* triclinic Bi₂VSbO₈ in P1̄: r2SCAN meta-GGA theoretical E_g 1.37 eV
* monoclinic Ga₂TeSe in Cm, ultrathin sheet, 2 layers: r2SCAN+D3(BJ) theoretical E_g 1.03 eV [experiment: GaTe0.5Se0.5 (alloy, monoclinic, C2/m): band gap 1.8 eV (nanostructure, photoluminescence)]
* trigonal Al₂AsSb in P3m1: HSE06@PBE theoretical E_g 0.95 eV
* CuPt-ordered Ga2PAs in R3m, (11-20) surface, 6.0 Å film: HSE06@PBE theoretical E_g 1.01 eV [experiment: bulk GaP0.5As0.5 (alloy, F-43m): band gap 2.05 eV]